First-principles data

When NiAl2O4 (Fd-3m) is calculated with revPBE, the largest single-site spin moment (m_max) is 1.576 Bohr magnetons.
When CdCoF4 (Cmmm, No. 65) is calculated with PBEsol, the largest single-site spin moment (m_max) is 2.674 Bohr magnetons.
When a neutral In-site vacancy (V_{In}) (site 2 of 5) in AlIn5N6 (P3m1, No. 156) (supercell size: 36 atoms) is calculated with PBEsol (remark: doubtful), the largest single-site spin moment (m_max) is 0.496 Bohr magnetons.
We ran PBEsol+U on CoO4Rh2 (I4_1/amd, No. 141) and found that its largest single-site spin moment (m_max) is 2.584 Bohr magnetons. Experiment gives CoO4Rh2 (cubic spinel, Fd-3m) an ordered moment of 3.11 μB (for Co, 4 K, neutron powder diffraction).
When H4MnO2BrCl (Cm) is calculated with TPSS, the largest single-site spin moment (m_max) is 4.475 Bohr magnetons.
When a neutral Ge-site vacancy (V_{Ge}) (site 4 of 5) in Ge5N8Sn (Pm, No. 6) (supercell size: 28 atoms) is calculated with r²SCAN (remark: doubtful), the largest single-site spin moment (m_max) is 0.654 Bohr magnetons.
When Gd4LuO12Sc3 (P-1, No. 2) is calculated with PBE, the largest single-site spin moment (m_max) is 6.788 Bohr magnetons and the energy of mixing ΔE_mix (reference states: GdScO3 and GdLuO3, both in space group Pnma) is 5.189 meV atom⁻¹.
We ran LAK on a neutral Ti vacancy (6-fold site) in BaSrTi2O6 (P4mm) (40-atom cell) and found that its largest single-site spin moment (m_max) is 0.404 Bohr magnetons.
We ran LDA on TiCrCl6 (R3) and found that its largest single-site spin moment (m_max) is 2.859 Bohr magnetons.
We ran PBEsol on substitutional Ru on the Ta site (Ru_{Ta}) in ferroelectric LiO3Ta (1 out of 8) (remark: doubtful) and found that its largest single-site spin moment (m_max) is 1.849 Bohr magnetons.
When a neutral Li-site vacancy (V_{Li}) (site 1 of 2) in FeLi2NiO4 (I-4m2, No. 119) (supercell size: 32 atoms) is calculated with LDA, the largest single-site spin moment (m_max) is 2.183 Bohr magnetons.
When cubic spinel CdCr2O4 is calculated with PBEsol, the largest single-site spin moment (m_max) is 2.849 Bohr magnetons.